First-principles data

r²SCAN predicts that a Ta_Ti (q = 0) center in TaTiB3 [#63] (50-atom supercell, elemental reference states) has a formation energy of 0.82 eV. r²SCAN predicts that a C_i (q = 0) center in MoTiZr2C4 [#160] (32-atom supercell, elemental reference states) has a formation energy of 3.42 eV. PET-OMat-S (machine-learned potential) gives NiPt2Co [#25] (remark: without LO-TO splitting) a highest phonon wavenumber at q = 0 (without LO–TO splitting) of 216 cm-1. GGA-PBEsol gives ordered Cd0.375Zn0.625S0.625Se0.375 [#8] a theoretical widest band gap in the vicinity of the Fermi level of 1.134 eV and a theoretical occupied-unoccupied gap of 1.134 eV. MACE-MPA-0 (machine-learned potential) predicts that Li5SbO5 [C2/m] has a volume of 10.1 Å³/atom. Experimentally, Li5SbO5 (C2/m) has a volume of 9.64 Å³/atom (diffraction). r²SCAN gives a Mn_Co center (site 2 of 2) in Co3Ir3WNb [#38] (substitution level 1/12) a density of states within about 0.4 eV of the Fermi energy of 0.535 states/eV per atom, a spin polarization near the Fermi level of -19.56 %, a net spin magnetization integrated over the cell of 13.52 Bohr magnetons and a largest atomic spin magnetic moment of 3.302 Bohr magnetons. DFT-LDA gives a (11-20)-oriented SnV2O6 surface [#162] (slab thickness = 9.7 Å) a magnetic moment of 0.10 μB/atom. HSE gives the (110) surface of Sc2CoGa [Fm-3m] (9.0 Å film) (remark: not the ground state) a theoretical band gap of 0.00 eV. HSE predicts that NiPtFe2 [#119] has a theoretical band gap of 0.00 eV. GGA-PBEsol predicts that a (110)-oriented HfSc4Mg3 surface [#123] (slab thickness = 4.5 Å) has a density of states within about 0.2 eV of the Fermi energy of 1.326 states/eV per atom. r²SCAN gives AlBa2Te4 [#11] (remark: doubtful) a density of states within about 0.4 eV of the Fermi energy of 0.030 states/eV per atom. r²SCAN predicts that ordered Hg0.5Zn0.5S0.5Se0.5 [#8] has a lattice parameter a of 7.034 Å, a b of 4.061 Å and a lattice parameter c of 20.51 Å. r²SCAN predicts that Ta3O7F [#65] has a theoretical direct gap Eg,dir of 3.443 eV. r²SCAN predicts that ZnCd5O6 [#12] has a lattice parameter a of 5.679 Å, a b of 9.861 Å, a lattice parameter c of 5.672 Å, a calculated density of 8.021 g/cm³, an avg. NN distance rNN of 2.244 Å and a conventional unit-cell parameter β of 109.4 degrees. PET-OMAD-S (machine-learned potential) predicts that Ti6ZrSi4 [#166] has a bulk elastic modulus of 132 GPa. r²SCAN gives the (0001) surface of AmCl3 [P63/m] (6.2 Å film) a largest atomic spin magnetic moment of 6.148 Bohr magnetons. GGA-PBEsol predicts that the (110) surface of Co4PdAl5 [P4/mmm] (7.9 Å film) has a theoretical band gap of 0.00 eV. PBEsol+SOC gives the (110) surface of PuBi [Fm-3m] (11.1 Å film) (remark: not the ground state) an E_vac − EF of 3.57 eV. PET-OMat-S (machine-learned potential) predicts that NiPt7Al4 [Pm] has a VRH shear modulus G of 66.36 GPa, a VRH Young's modulus of 178.8 GPa, a frequency of the highest optical mode at Γ in the computed cell of 333.1 cm-1, a mixing enthalpy with respect to Pnma Ni2Al and Pnma Pt2Al of -9.653 meV atom⁻¹, a Poisson's ratio (Voigt–Reuss–Hill average) of 0.347 and an isotropic aggregate VP of 4.407 km s⁻¹. DFT-LDA gives ordered Ga0.625Al0.375P0.375As0.625 [#156] a theoretical widest band gap in the vicinity of the Fermi level of 0.799 eV and a theoretical occupied-unoccupied gap of 0.799 eV. GGA-PBEsol gives a V_H (q = 0) center in K2RbH2F [#139] (calculated in a cell of 30 atoms) a net spin magnetization integrated over the cell of 1 Bohr magnetons and a largest atomic spin magnetic moment of 0.019 Bohr magnetons. PET-MAD-S 1.6 (machine-learned potential) predicts that In2AuBa8 [#12] has a VRH shear modulus G of 9.13 GPa, a VRH Young's modulus of 23.33 GPa, a Poisson's ratio (Voigt–Reuss–Hill average) of 0.278, an isotropic aggregate VP of 2.376 km s⁻¹, a polycrystalline transverse sound velocity of 1.318 km s⁻¹ and a Debye temperature from elastic wave velocities of 124.0 K. HSE gives an As_Se center in GaCd2AgSe4 [#121] (substitution level 1/16) a theoretical occupied-unoccupied gap of 0.536 eV, a net spin magnetization integrated over the cell of 1 Bohr magnetons and a largest atomic spin magnetic moment of 0.303 Bohr magnetons. r²SCAN predicts that a V_N (q = 0) center (next to 4 Hf and 2 Y) in HfY2N3 [#139] (calculated in a cell of 30 atoms) has a density of states within about 0.4 eV of the Fermi energy of 0.207 states/eV per atom.